Calculated properties

When Hf₄ZrS₆Se₄ (P3m1, no. 156) (at 0.5 GPa) is calculated with HSE06+D3, the calculated smallest valence-to-conduction band gap at the same k-point is 2.037 eV. We ran DFT-HSE06 on ordered CdS₀.₂₅Se₀.₇₅ (Pmm2, no. 25) and found that its calculated smallest valence-to-conduction band gap at the same k-point is 1.570 eV and its orientationally averaged effective hole mass (harmonic average) is 0.320 m_0. We ran DFT-HSE06 on Sn₃P₄ (P4̄3m, no. 215) and found that its calculated smallest valence-to-conduction band gap at the same k-point is 1.571 eV and its orientationally averaged effective hole mass (harmonic average) is 0.395 m_0. We ran DFT-r2SCAN on NiCdF₆ (R3̄, no. 148) ([0001] axis strained uniaxially by +1%) and found that its calculated smallest valence-to-conduction band gap at the same k-point is 2.026 eV. When CS₂ (P4₂/mnm, no. 136) (at 2 GPa) is calculated with rVV10, the calculated smallest valence-to-conduction band gap at the same k-point is 2.342 eV. We ran DD-r²SCANH on Zn2SnGeN4 (Pmn21) and found that its calculated smallest valence-to-conduction band gap at the same k-point is 2.054 eV. We ran HSE06+D3 on C₂₄H₁₆S₂ (P2₁/c, no. 14) (at 1 GPa) and found that its calculated smallest valence-to-conduction band gap at the same k-point is 2.531 eV. When C₁₀H₁₀O₂S₂ (C2/c, no. 15) is calculated with r²SCAN+D3(BJ), the calculated smallest valence-to-conduction band gap at the same k-point is 3.808 eV. When Sr₂Ca₂Bi₂Se (I4/mmm, no. 139) (at 1 GPa) is calculated with SCAN, the calculated smallest valence-to-conduction band gap at the same k-point is 0.732 eV. We ran HSE06+D3 on COSe (R3m) and found that its calculated smallest valence-to-conduction band gap at the same k-point is 5.480 eV and its orientationally averaged effective hole mass (harmonic average) is 2.770 m_0. When In₂Si₂O₇ (Fd3̄m, no. 227) (at 15 GPa) is calculated with SCAN+rVV10, the calculated smallest valence-to-conduction band gap at the same k-point is 3.581 eV. When C₄H₁₀N₂O₄ (Pccn, no. 56) (-1% isotropic strain within the (010) plane) is calculated with HISS, the calculated smallest valence-to-conduction band gap at the same k-point is 7.957 eV. When InB₃N₄ (Cm, no. 8) is calculated with DFT-HSE06, the calculated smallest valence-to-conduction band gap at the same k-point is 1.879 eV. When Na2SrSe2 (P-3m1) is calculated with PBEsol+D3(BJ), the calculated smallest valence-to-conduction band gap at the same k-point is 2.501 eV. We ran GW (G0W0@HSE06) on InAl₅As₅Sb (Cm, no. 8) (same cell size and shape as InAl₅P₅Sb) and found that its calculated smallest valence-to-conduction band gap at the same k-point is 1.830 eV. When In₃GaTeSe₂S (P2/m, no. 10) (+1.5% shear deformation between [100] and [010]) is calculated with optB88-vdW, the calculated smallest valence-to-conduction band gap at the same k-point is 0.389 eV. We ran r²SCANh on Mg₄Sn₃S₇ (Imm2, no. 44) and found that its calculated smallest valence-to-conduction band gap at the same k-point is 1.212 eV. We ran DFT-PBEsol on ordered PbSe₀.₅S₀.₅ (P4̄m2, no. 115) and found that its calculated smallest valence-to-conduction band gap at the same k-point is 0.821 eV. As measured, PbSe0.5S0.5 (alloy, Fm-3m) has a band gap of 0.33 eV (300 K). We ran DFT-HSE06 on Na₂LaInSe₄ (P2/m, no. 10) and found that its calculated smallest valence-to-conduction band gap at the same k-point is 1.368 eV. When KrF₃ (P2₁/c, no. 14) is calculated with rVV10, the calculated smallest valence-to-conduction band gap at the same k-point is 2.137 eV. We ran HSE12 on Ga₄BP₅ (R3m, no. 160) and found that its calculated smallest valence-to-conduction band gap at the same k-point is 1.698 eV. When Mg₆SnO₈ (Fm3̄m, no. 225) (+1.5% isotropic strain within the (001) plane) is calculated with optB88-vdW, the calculated smallest valence-to-conduction band gap at the same k-point is 3.842 eV. When SnS2 (Fd-3m) is calculated with DD-r²SCANH, the calculated smallest valence-to-conduction band gap at the same k-point is 2.430 eV. As measured, SnS2 (P-3m1) has a smallest direct gap of 2.88 eV (optical measurement). We ran DFT-r2SCAN on FeBiTe (P2₁/c, no. 14) and found that its calculated smallest valence-to-conduction band gap at the same k-point is 0.543 eV. We ran DFT-HSE06 on GeC₂N₄ (Pn3̄m, no. 224) and found that its calculated smallest valence-to-conduction band gap at the same k-point is 5.688 eV. We ran DFT-PBEsol on La₂CdPtO₆ (R3̄, no. 148) ([11̄00] axis strained uniaxially by -1.2%) and found that its calculated smallest valence-to-conduction band gap at the same k-point is 1.792 eV. When Si₆H₁₈F₂N₂Pd (C2/m, no. 12) is calculated with r²SCANh, the calculated smallest valence-to-conduction band gap at the same k-point is 3.636 eV. We ran DFT-HSE06 on Cd₃Hg₂S₄Se (I4̄m2, no. 119) and found that its calculated smallest valence-to-conduction band gap at the same k-point is 1.038 eV. When Cu₂SnTe₃ (Imm2, no. 44) (+1% isotropic strain within the (010) plane) is calculated with HISS (remark: doubtful), the calculated smallest valence-to-conduction band gap at the same k-point is 0.584 eV. We ran vdW-DF on Sn2Hg2S3Te (R3m) and found that its calculated smallest valence-to-conduction band gap at the same k-point is 0.290 eV. When Ga2Se2Te (I41md) (+1.5% biaxial strain in the (001) plane) is calculated with GW (G0W0@HSE06), the calculated smallest valence-to-conduction band gap at the same k-point is 3.236 eV. We ran PBEsol+D3(BJ) on C₁₈H₁₄O₂Se₂ (P1̄, no. 2) ((010) in-plane biaxial strain of +1.5%, no out-of-plane cell relaxation) and found that its calculated smallest valence-to-conduction band gap at the same k-point is 1.049 eV.